- CoCr$_2$SnO$_6$ (cobalt chromium tin oxide) (space group R3): AM05 largest spin moment on one atom 2.861 μB
- alpha-selenious anhydride: MACE-MPA-0+D3(BJ) (machine-learned potential) volume 14.8 Å³/atom [measured: volume 14.65 Å³/atom (173 K, diffraction)]
- Sc$_3$In$_3$Sn$_2$GeAl$_3$ (space group P$\bar{1}$): HISS volume 20.5 Å³/atom
- KNaLiP (potassium sodium lithium phosphide) (space group R3m): PBEsol formation energy -0.38 eV/atom
- SrCa$_2$O$_3$ (strontium calcium oxide) (space group P$\bar{3}$m1), at p = 12 GPa: r2SCAN change in volume -8.735 %
- ordered Cd$_{0.25}$Zn$_{0.75}$S (space group P$\bar{4}$m2), with the lattice vectors of CdZn$_3$Se$_4$: rSCAN theoretical smallest direct gap 1.630 eV [measured: Cd0.25Zn0.75S (alloy, P63mc): band gap 3.2 eV (film, optical absorption)]
- Pb$_2$BiNbO$_6$ (lead bismuth niobium oxide) (space group R3): rVV10 lowest optical phonon at the zone centre (negative if imaginary) 71.04 cm⁻¹
- Zr$_2$Ti$_3$VO$_2$ (zirconium titanium vanadium oxide) (space group Imm2), uniaxial strain ∥ [010]: -2.4%: PBEsol+DMFT theoretical band gap 0.00 eV
- BaYCu$_2$Ge$_2$ (barium yttrium copper germanide) (space group P$\bar{3}$m1): MS2 density of states within about 0.2 eV of the Fermi level 0.458 states/eV per atom
- SrMgTe$_2$ (strontium magnesium telluride) (space group R$\bar{3}$m): LDA electron effective mass 0.31 m_e
- Nb$_2$BP (space group P6$_3$/mmc): r2SCAN resistivity from phonons at 300 K (in the basal plane) 30.84 μΩ cm, resistivity from phonons at 300 K (along c) 15.17 μΩ cm, electron-phonon coupling constant λ 0.310, electrons' mean free path at 300 K 10.66 nm
- HfGeSi$_2$O$_8$ (space group Immm): PET-OMat-S (machine-learned potential) shear modulus (Hill average) 127.1 GPa, Young's modulus (Hill average) 322.9 GPa, Poisson's ratio (Hill average) 0.270, longitudinal speed of sound in a polycrystal 8.042 km/s, transverse speed of sound in a polycrystal 4.515 km/s, elastic Debye temperature 702.4 K